{"formula": "orthorhombic Sb2Se3", "sg": "Pnma", "case": "-3% biaxial strain in the (010) plane", "xc": "r2SCAN+D3(BJ)", "remark": "without LO-TO splitting", "highest optical phonon frequency at Γ [cm^-1]": 228, "experimental value": "Sb2Se3 (Pnma): highest zone-centre phonon 213 cm⁻¹ (at 300 K, by Raman spectroscopy, on a single crystal)"}
{"formula": "Sc6Mg2C", "sg": "Fm-3m, cubic", "xc": "HISS", "remark": "without LO-TO splitting", "highest optical phonon frequency at Γ [cm^-1]": 502}
{"formula": "LaNiGe2Sn", "sg": "I4mm, tetragonal", "case": "on the lattice of LaPtGe2Sn", "xc": "PET-OMat-S (machine-learned potential)", "remark": "without LO-TO splitting", "highest optical phonon frequency at Γ [cm^-1]": 192}
{"formula": "Al3AgIr2Zr3", "sg": "P-62m, hexagonal", "xc": "PET-MAD-S 1.6 (machine-learned potential)", "remark": "without LO-TO splitting", "highest optical phonon frequency at Γ [cm^-1]": 320}
{"formula": "Zn3Co", "sg": "I4/mmm, tetragonal", "xc": "HSE06 hybrid DFT", "remark": "doubtful: a missing or small moment may come from starting with too little spin, or none; without LO-TO splitting", "highest optical phonon frequency at Γ [cm^-1]": 220}
{"formula": "MgLaNi2Bi2", "sg": "P-3m1", "xc": "r2SCAN meta-GGA", "remark": "without LO-TO splitting", "highest optical phonon frequency at Γ [cm^-1]": 224}
{"formula": "half-Heusler BiPtLu", "sg": "F-43m, cubic", "xc": "r2SCAN meta-GGA", "remark": "without LO-TO splitting", "highest optical phonon frequency at Γ [cm^-1]": 126}
{"formula": "BAlAs2", "sg": "Pmm2", "xc": "PET-OMat-S+D3(BJ) (machine-learned potential)", "remark": "without LO-TO splitting", "highest optical phonon frequency at Γ [cm^-1]": 636}
{"formula": "ordered RbZnAs0.5Sb0.5", "sg": "P-6m2, hexagonal", "xc": "PET-OMat-S (machine-learned potential)", "remark": "without LO-TO splitting", "highest optical phonon frequency at Γ [cm^-1]": 218}
{"formula": "Ga3BN2P2", "sg": "P3m1, trigonal", "xc": "MACE-MPA-0 (machine-learned potential)", "remark": "without LO-TO splitting", "highest optical phonon frequency at Γ [cm^-1]": 550}
{"formula": "ordered ZnSn0.5Si0.5As2", "sg": "I-42m, tetragonal", "case": "at 1.5 GPa", "xc": "MACE-MPA-0 (machine-learned potential)", "remark": "without LO-TO splitting", "highest optical phonon frequency at Γ [cm^-1]": 379}
{"formula": "lead(II) oxide (PbO)", "sg": "Pnma, orthorhombic", "case": "at 1 GPa", "xc": "rVV10", "remark": "without LO-TO splitting", "highest optical phonon frequency at Γ [cm^-1]": 471}